DFT results

With HSE, we obtain for the Ni-Fe-Co-Pd compound Ni₂Fe₂Co₂Pd (space group #6) a magnetic moment of 1.72 μB per atom. With GGA-PBEsol, we obtain for the (100) facet of dysprosium nickel silicide DyNi₂Si₂ (space group #139) (5.9 Å thick) a magnetic moment of 0.95 μB per atom. Calculations on the Co-Pd compound CoPd₃ (space group #139) with PBEsol+SOC yield a magnetic moment of 0.72 μB per atom. As measured, CoPd3 (phase not stated) has a saturation moment per atom of 0.85 μB (extrapolated to 0 K and infinite field, magnetic induction). Calculations on the (100) facet of calcium iron oxide Ca₄FeO₅ (space group #87) (14.7 Å thick) with HSE yield a magnetic moment of 0.40 μB per atom. With GGA-PBEsol, we obtain for CoPtNi5 (space group R3m) a magnetic moment of 0.75 μB per atom. With r²SCAN, we obtain for NpN (neptunium nitride) (space group #225) a magnetic moment of 1.64 μB per atom. Experimentally, it has a saturation moment per atom of 0.7 μB (NaCl type, extrapolated to 0 K). With WC, we obtain for the Eu-Pt compound EuPt₂ (space group #227) a magnetic moment of 2.27 μB per atom. In the lab, EuPt2 (Fd-3m) shows a net moment of 2.33 μB/atom (by magnetisation measurements, on a single crystal). Calculations on the (010) facet of manganese titanium selenide Mn₂TiSe₄ (space group #8) (7.0 Å thick) with r²SCAN yield a magnetic moment of 1.43 μB per atom. With vdW-DF2, we obtain for the (0001) facet of Ti-Ir-Co compound Ti₄Ir₂Co (space group #166) (13.8 Å thick) a magnetic moment of 0.11 μB per atom. With GGA-PBEsol, we obtain for the (100) surface of Fe8Co2Si (space group C2/m) (13.7 Å film) a magnetic moment of 1.97 μB per atom. Calculations on the (100) facet of Rh-Co-Pt compound RhCo₂Pt (space group #119) (7.4 Å thick) with HSE yield a magnetic moment of 1.50 μB per atom. With r²SCAN, we obtain for MoMnIrSi (space group F-43m) (remark: doubtful) a magnetic moment of 0.52 μB per atom. With N12, we obtain for KVHFCl2 (space group Pmmm) a magnetic moment of 0.33 μB per atom. With EV93, we obtain for the Fe-Cu compound FeCu₈ (space group #139) (remark: not the ground state) a magnetic moment of 0.32 μB per atom. With rev-vdW-DF2, we obtain for Sc2Co3In (space group P63/mmc) (remark: doubtful) a magnetic moment of 0.20 μB per atom. Calculations on the (10-10) surface of Sc2Co3Ga (space group P63/mmc) (4.3 Å film) with GGA-PBEsol yield a magnetic moment of 0.41 μB per atom. With HSE, we obtain for Cu2NiGeO5 (space group C2/m) a magnetic moment of 0.44 μB per atom. Calculations on the (11-20) surface of Nb3CrAl2C2 (space group P3m1) (6.1 Å film) with GGA-PBEsol yield a magnetic moment of 0.14 μB per atom. Calculations on the Sc-Ir-Co compound ScIr₂Co (space group #12) with r2SCAN+rVV10 yield a magnetic moment of 0.57 μB per atom. With rVV10, we obtain for the ruthenium palladium oxide RuPd₂O₆ (space group #162) a magnetic moment of 0.22 μB per atom. With HSE, we obtain for the strontium vanadium zinc fluoride SrVZnF₆ (space group #149) a magnetic moment of 0.33 μB per atom. With r²SCAN, we obtain for the (11-20) facet of Ti-Co-Al compound TiCoAl₂ (space group #166) (6.9 Å thick) a magnetic moment of 0.58 μB per atom. With LDA, we obtain for the vanadium selenide V₃Se₄ (space group #12) (remark: not the ground state) a magnetic moment of 0.27 μB per atom. Calculations on Nd2Ni2Al (space group Immm) with BEEF-vdW yield a magnetic moment of 1.40 μB per atom. With mBEEF, we obtain for B1 plutonium monotelluride a magnetic moment of 3.00 μB per atom. With HISS, we obtain for the (10-10) facet of yttrium manganese aluminum germanide Y₃MnAl₃Ge₂ (space group #189) (11.9 Å thick) (remark: not the ground state) a magnetic moment of 0.38 μB per atom. With r²SCAN, we obtain for the (11-20) facet of Ru-Co-Ni compound RuCoNi₂ (space group #166) (7.6 Å thick) a magnetic moment of 1.01 μB per atom. Calculations on the (101) surface of rutile VO2 (space group P42/mnm) (7.2 Å film) with r²SCAN yield a magnetic moment of 0.33 μB per atom. Calculations on the lithium manganese copper oxide Li₁₄MnCuO₉ (space group #143) with N12 yield a magnetic moment of 0.19 μB per atom. With GGA-PBEsol, we obtain for tetragonal diiron boride a magnetic moment of 1.09 μB per atom. Experiment gives Fe2B (I4/mcm) a saturation moment per atom of 1.27 μB (extrapolated to 0 K). Calculations on the (10-10) facet of Co-Ni compound Co₅Ni (space group #189) (14.8 Å thick) with BEEF-vdW yield a magnetic moment of 1.50 μB per atom. Calculations on TbScGe (space group I4/mmm) with r²SCAN yield a magnetic moment of 2.33 μB per atom.